compound  symmetry  case  method  result  expt.
Ge4Si  Imma  -1.5% biaxial strain in the (010) plane  PBEsol  lattice constant a 3.923 Å; lattice constant b 4.018 Å; lattice constant c 27.72 Å; density 4.843 g/cm³; mean distance to the nearest neighbour 2.410 Å; shortest distance from Ge to its first shell of neighbours 2.412 Å  -
aluminum monoxycarbide  R3m  -  PBE+D3(BJ)  lattice constant a 3.228 Å; lattice constant c 15.14 Å; density 2.990 g/cm³; mean distance to the nearest neighbour 1.913 Å  Al2CO (wurtzite type, P63mc): density 3.09 g/cm³ (X-ray density, x-ray diffraction)
ordered WSe₁.₂₅S₀.₇₅  Cm  -  PBE+D3(BJ)  lattice constant a 25.77 Å; lattice constant b 3.232 Å; lattice constant c 5.587 Å; density 8.946 g/cm³; mean distance to the nearest neighbour 2.458 Å; β of the conventional cell 101.9 °  -
ZrNb₂V₃N₆  P3m1  -  PBE  lattice constant a 2.923 Å; lattice constant c 16.08 Å; density 7.171 g/cm³; mean distance to the nearest neighbour 2.136 Å; shortest distance from N to its first shell of neighbours 2.076 Å; longest distance from N to its first shell of neighbours 2.490 Å  -
W3MoO12  P4mm  +0.8% biaxial strain in the (001) plane  PBE  lattice constant a 5.391 Å; lattice constant c 7.977 Å; density 6.013 g/cm³; mean distance to the nearest neighbour 1.839 Å; shortest distance from W to its first shell of neighbours 1.755 Å; longest distance from W to its first shell of neighbours 1.927 Å  -
PtPdSe₂S₂  P2₁/c  -0.8% biaxial strain parallel to (001)  PBEsol  lattice constant a 5.624 Å; lattice constant b 7.934 Å; lattice constant c 5.546 Å; density 7.027 g/cm³; mean distance to the nearest neighbour 2.280 Å; shortest distance from Pd to its first shell of neighbours 2.319 Å  -
HfGeSiN₄  Cm  +2.4% biaxial strain parallel to (001)  PBE  lattice constant a 10.25 Å; lattice constant b 6.239 Å; lattice constant c 6.194 Å; density 6.808 g/cm³; mean distance to the nearest neighbour 1.870 Å; shortest distance from Hf to its first shell of neighbours 2.044 Å  -
FeCoB  Ima2  -  PBEsol  lattice constant a 4.148 Å; lattice constant b 4.976 Å; lattice constant c 4.968 Å; density 8.136 g/cm³; mean distance to the nearest neighbour 2.104 Å; shortest distance from B to its first shell of neighbours 2.074 Å  -
HfCoP  Pnma  -  PBE  lattice constant a 6.270 Å; lattice constant b 3.669 Å; lattice constant c 7.094 Å  a = 6.295, b = 3.668, c = 7.175 Å (on the paper's own axes)
Li₂ZrWO₆  R3  -  PBEsol  lattice constant a 5.165 Å; lattice constant c 13.87 Å; density 5.984 g/cm³; mean distance to the nearest neighbour 1.951 Å; shortest distance from O to its first shell of neighbours 1.865 Å; longest distance from O to its first shell of neighbours 2.326 Å  -
monoclinic cobalt diantimonide  -  under uniaxial strain of +2.4% in the [100] direction  PBEsol  lattice constant a 6.593 Å; lattice constant b 6.298 Å; lattice constant c 6.497 Å; density 8.471 g/cm³; mean distance to the nearest neighbour 2.508 Å; shortest distance from Co to its first shell of neighbours 2.483 Å  CoSb2 (P21/c): a = 6.508, b = 6.388, c = 6.543 Å (powder, on the paper's own axes); unstrained CoSb2 (P21/c): density 8.34 g/cm³ (300 K)
sodium manganese dioxide  P-1  under uniaxial strain of +1% in the [001] direction  PBE  lattice constant a 2.850 Å; lattice constant b 3.254 Å; lattice constant c 5.631 Å; density 4.032 g/cm³; mean distance to the nearest neighbour 2.033 Å; shortest distance from O to its first shell of neighbours 1.919 Å  unstrained NaMnO2 (β, Pmmn): density 4.2 g/cm³
B₆N₅P  P-62m  -  rev-vdW-DF2  lattice constant a 4.569 Å; lattice constant c 6.642 Å; density 2.293 g/cm³; mean distance to the nearest neighbour 1.499 Å  -
AlB₃N₄  Imm2  at 2 gigapascals  PBE+D3(BJ)  lattice constant a 2.631 Å; lattice constant b 12.58 Å; lattice constant c 4.697 Å; density 2.466 g/cm³; mean distance to the nearest neighbour 1.496 Å; shortest distance from Al to its first shell of neighbours 1.658 Å  -
Ga7N3As3Sb  R3m  -  PBE  lattice constant a 3.753 Å; lattice constant c 65.97 Å; density 5.427 g/cm³; mean distance to the nearest neighbour 2.180 Å  -
OsPAs  Pmn2₁  at 4 gigapascals  PBE  lattice constant a 2.969 Å; lattice constant b 5.283 Å; lattice constant c 6.058 Å; density 10.35 g/cm³; mean distance to the nearest neighbour 2.346 Å; shortest distance from Os to its first shell of neighbours 2.332 Å  -
ordered Ge₀.₆₂₅Si₀.₃₇₅  P3m1  +3% biaxial strain parallel to (0001)  PBE  lattice constant a 4.105 Å; lattice constant c 12.96 Å; density 3.929 g/cm³; mean distance to the nearest neighbour 2.460 Å; shortest distance from Ge to its first shell of neighbours 2.433 Å; longest distance from Ge to its first shell of neighbours 2.509 Å  -
HfFeSb₃  Pbcm  -  PBE  lattice constant a 11.59 Å; lattice constant b 6.234 Å; lattice constant c 5.818 Å  -
ZrTi2NbN4  P2/m  -  PBEsol  lattice constant a 5.302 Å; lattice constant b 3.061 Å; lattice constant c 5.339 Å; density 6.818 g/cm³; mean distance to the nearest neighbour 2.142 Å; β of the conventional cell 109.3 °  -
TaNb2N3  Cm  +1.5% uniaxial strain along [010]  PBEsol  lattice constant a 7.626 Å; lattice constant b 2.974 Å; lattice constant c 5.804 Å; density 10.54 g/cm³; mean distance to the nearest neighbour 2.208 Å; shortest distance from Ta to its first shell of neighbours 2.199 Å  -
Rb₂NaGdF₆  I4/m  -  PBE+U  lattice constant a 6.382 Å; lattice constant c 9.170 Å  -
ordered Ta₀.₅Nb₀.₅As₀.₅P₀.₅  Imm2  +2.4% biaxial strain parallel to (001)  PBE  lattice constant a 3.471 Å; lattice constant b 3.499 Å; lattice constant c 11.36 Å; density 9.140 g/cm³; mean distance to the nearest neighbour 2.586 Å; shortest distance from Ta to its first shell of neighbours 2.547 Å  -
Ba₆GeN₂Te  P-6m2  +0.5% biaxial strain parallel to (0001)  PBE  lattice constant a 7.661 Å; lattice constant c 6.731 Å; density 5.107 g/cm³; mean distance to the nearest neighbour 2.929 Å; shortest distance from N to its first shell of neighbours 2.695 Å; longest distance from N to its first shell of neighbours 2.716 Å  -
AgAuCrO4  Pnma  -  PBE+U  lattice constant a 12.09 Å; lattice constant b 6.754 Å; lattice constant c 5.827 Å  -
B₄NP₂As  Amm2  at 4 gigapascals  PBEsol  lattice constant a 3.085 Å; lattice constant b 6.190 Å; lattice constant c 8.711 Å; density 3.876 g/cm³; mean distance to the nearest neighbour 1.778 Å; shortest distance from As to its first shell of neighbours 1.928 Å  -
tantalum pentoxide  Pmmn  -0.5% biaxial strain parallel to (100)  PBEsol  lattice constant a 3.859 Å; lattice constant b 12.95 Å; lattice constant c 3.847 Å; density 7.632 g/cm³; mean distance to the nearest neighbour 1.931 Å; shortest distance from O to its first shell of neighbours 1.900 Å  unstrained Ta2O5 (orthorhombic): density 8 g/cm³
ordered HfSe₁.₂Te₀.₈  P3m1  -  rev-vdW-DF2  lattice constant a 3.799 Å; lattice constant c 32.12 Å; density 7.762 g/cm³; mean distance to the nearest neighbour 2.743 Å  -
ordered Ta₀.₅Nb₀.₅O₂  P2₁/c  +2.4% biaxial strain parallel to (100)  r2SCAN  lattice constant a 5.646 Å; lattice constant b 5.063 Å; lattice constant c 5.864 Å; density 7.744 g/cm³; mean distance to the nearest neighbour 2.034 Å; shortest distance from Nb to its first shell of neighbours 2.038 Å  -
Ba₃SiO  Pm-3m  -  PBE  lattice constant a 5.421 Å; density 4.754 g/cm³; mean distance to the nearest neighbour 2.935 Å  -
Ba3HfTi2O9  P4/mmm  at 3 GPa  PBEsol  lattice constant a 4.034 Å; lattice constant c 12.01 Å; density 7.053 g/cm³; mean distance to the nearest neighbour 2.151 Å  -
BaBPF10  P-62m  +0.5% biaxial strain in the (0001) plane  PBE  lattice constant a 10.66 Å; lattice constant c 6.197 Å; density 3.017 g/cm³; mean distance to the nearest neighbour 1.633 Å; shortest distance from Ba to its first shell of neighbours 2.660 Å; longest distance from Ba to its first shell of neighbours 3.009 Å  unstrained BaBPF10 (P-62m): a = 10.225, c = 6.154 Å (single crystal, 200 K, single-crystal X-ray diffraction)
rutile tin dioxide  -  under uniaxial strain of +0.75% in the [001] direction  PBE  lattice constant a 4.819 Å; lattice constant c 3.267 Å; density 6.598 g/cm³; mean distance to the nearest neighbour 2.090 Å; shortest distance from O to its first shell of neighbours 2.090 Å; longest distance from O to its first shell of neighbours 2.098 Å  unstrained SnO2 (P42/mnm): a = 4.736, c = 3.187 Å (diffraction), density 7 g/cm³ (288 to 298 K)